Computed values

La2WMoN6 (space group Pmm2), +2.4% [010] uniaxial strain by RPBE -> density of states within about 0.2 eV of the Fermi level 0.090 states/eV per atom
cubic germanium(II) sulfide (space group Fm-3m), at a pressure of 2 GPa by PBE -> volume 19.5 Å³/atom; vs lab value: GeS (Pnma) at ambient pressure: volume = 20.54 Å³/atom (diffraction)
Ge3Si3N8 (space group C2), (001)-plane biaxial strain: -1.5% by PBE+D3 -> calculated smallest direct gap 3.235 eV
TiNbCo6 (space group P4/mmm), (001)-plane biaxial strain: -0.75% by PET-OMat-S (machine-learned potential) -> volume 11.7 Å³/atom
Cu3HgC (space group Pm-3m), +2.4% biaxial strain in (001), no Poisson relaxation by MACE-MPA-0 (machine-learned potential) (remark: without LO-TO splitting) -> top optical phonon 426 cm-1
SbAlSe2Te, 2D sheet by HSE06 -> calculated smallest direct gap 1.119 eV
Cu3TeS3Cl (space group R3m), shear strain of +3% between the [1-100] and [11-20] directions by PBEsol -> calculated band gap 0.68 eV
InOCl, sheet by optB86b-vdW -> electron affinity 5.01 eV
InSbSeTe2, 2D sheet by PBE -> mean distance to the nearest neighbour 2.957 Å, height between the outermost atoms 6.830 Å, lattice constant a 4.239 Å, mean distance from the In site to its 6 nearest neighbours 2.956 Å
Hf3ZrO8 (space group P-4m2) by LDA -> mean electron mass 0.87 m_e
Nb2WMoO8 (space group C2/m) by PBE -> net moment 0.07 μB/atom
In3P2As (space group Pmm2), (001)-plane biaxial strain: +1% by r²SCAN -> lattice constant a 4.267 Å, lattice constant b 12.81 Å, lattice constant c 5.899 Å, density 4.960 g/cm³, mean distance to the nearest neighbour 2.581 Å, shortest distance from As to its first shell of neighbours 2.630 Å
zinc silicon nitride (space group R-3m) by GW (G0W0@PBE) -> calculated band gap 3.44 eV
TiNbAlC (space group P-6m2), +1% biaxial strain in (0001), no Poisson relaxation by PBEsol -> mean distance to the nearest neighbour 2.315 Å, shortest distance from Nb to its first shell of neighbours 2.185 Å, longest distance from Nb to its first shell of neighbours 2.185 Å
RuCuAl2 (space group P4/mmm) by SevenNet-0 (machine-learned potential) -> shear modulus (Hill average) 39.54 GPa, Young's modulus (Hill average) 109.7 GPa, elastic constant C11 227.9 GPa, elastic constant C12 143.8 GPa, elastic constant C13 132.9 GPa, elastic constant C33 197.6 GPa
LuAlN2 (space group P4/mmm) by PET-OMat-S (machine-learned potential) -> elastic constant C44 164.7 GPa
Zr2CN (space group R-3m), -0.75% uniaxial strain along [11-20] by PET-OMAD-S (machine-learned potential) -> energy relative to the unstrained cell 0.751 meV/atom, uniaxial stress, positive in tension -2.622 GPa
CaZrTa2O8 (space group C2) by PBE -> calculated smallest direct gap 3.645 eV
zirconium(III) nitride (space group P63/mmc), P-3m1 symmetry prior to optimization by optB86b-vdW -> density of states within about 0.2 eV of the Fermi level 0.273 states/eV per atom, energy relative to the rocksalt structure 47.51 meV/atom
zinc-blende aluminium arsenide by LDA -> static permittivity 11.5; vs lab value: static permittivity = 10.06 (300 K, derived from the measured refractive index)
B2 CoFe, -2% [110] uniaxial strain by MEAM (force field) -> lowest optical phonon at the zone centre (negative if imaginary) 279.2 cm⁻¹
MnFe (space group P4/nmm), (001)-plane biaxial strain: -1.5% by MEAM (force field) -> energy relative to the unstrained cell 2.899 meV/atom, mean in-plane stress, positive in tension -2.487 GPa
TiPtS4 (space group P2/m) by rev-vdW-DF2 -> mean distance from the Ti site to its 6 nearest neighbours 2.439 Å
α-LiAlO2 (space group R-3m), +1.5% biaxial strain in the (0001) plane by PBEsol -> lowest optical phonon at the zone centre (negative if imaginary) 243.4 cm⁻¹, mean electronic relative permittivity 3.139, long-wavelength refractive index (mean over directions) 1.772, birefringence (extraordinary less ordinary index) -0.065; vs lab value: unstrained LiAlO2 (phase not stated): refractive index = 1.6038 (at 589 nm, least principal value)
Li2EuGaF7 (space group Imma) by PBE+U -> volume 12.7 Å³/atom
SnSi2O6 (space group C222), (001)-plane biaxial strain: +0.8% by PBEsol -> lattice constant a 5.258 Å, lattice constant b 9.630 Å, lattice constant c 5.810 Å, density 3.057 g/cm³, mean distance to the nearest neighbour 1.656 Å, shortest distance from Sn to its first shell of neighbours 1.929 Å
Li4NaF5 (space group I4/mmm), constrained to the Li4AgF5 lattice by PBEsol -> calculated smallest direct gap 6.789 eV
TaCoW2 (space group F-43m), (001)-plane biaxial strain: +2% by PBEsol (remark: not the ground state) -> volume 15.2 Å³/atom
SnHfN2 (space group Ima2) by PBEsol -> density 8.139 g/cm³, mean distance to the nearest neighbour 2.078 Å, lattice constant a 5.977 Å, lattice constant b 8.013 Å, lattice constant c 5.541 Å, mean distance from the Hf site to its 4 nearest neighbours 2.049 Å
molybdenum diboride (space group P63/mmc) by PET-OMAD-S (machine-learned potential) -> volume 9.0 Å³/atom; vs lab value: MoB2 (P6/mmm): volume = 8.14 Å³/atom (diffraction)
GeSiO4 (space group Cmmm) by RPBE (remark: doubtful: it includes the strain energy of another functional's geometry) -> energy of formation -1.80 eV/atom
ZnCdPb2O4 (space group P4mm) by HSE06 -> calculated band gap 2.15 eV